We ran DFT (PBE) on CuAg3Cl4 (P-43m) and found that its V/N is 25.5 Å³ per atom.
When NbSSe (P-6m2) (-1.5% uniaxial strain along [0001]) is calculated with GFN1-xTB (tight binding), the V/N is 16.2 Å³ per atom.
We ran DFT (r2SCAN) on Mg3Zn5Se8 (Pm) and found that its V/N is 24.0 Å³ per atom.
When Cs2ClBr (P4/mmm) (-3% biaxial strain in the (001) plane) is calculated with DFT (r2SCAN), the V/N is 36.5 Å³ per atom.
When Ni3PdSi4 (Pm) is calculated with DFT (PBEsol), the V/N is 12.5 Å³ per atom.
We ran PBE+U on Rb4NiCr2O6 (C2/m) and found that its V/N is 19.8 Å³ per atom.
We ran SevenNet-0 (machine-learned potential) on La2NiTi3O10 (I-4m2) and found that its V/N is 12.5 Å³ per atom.
When K2SnO2 (Immm) is calculated with DFT (PBEsol), the V/N is 20.2 Å³ per atom.
We ran SevenNet-l3i5 (machine-learned potential) on ZrGeSiS6 (P2) and found that its V/N is 33.9 Å³ per atom.
We ran DFT (PBEsol) on NaAg2SbTe4 (I-42m) and found that its V/N is 34.3 Å³ per atom.
When HfSi5C6 (P3m1) is calculated with GFN1-xTB (tight binding), the V/N is 12.1 Å³ per atom.
We ran SevenNet-0 (machine-learned potential) on fluorite-type SiO2 (Fm-3m) and found that its V/N is 8.0 Å³ per atom. When SiO2 (P3221) is measured, the volume is 12.57 Å³/atom (diffraction).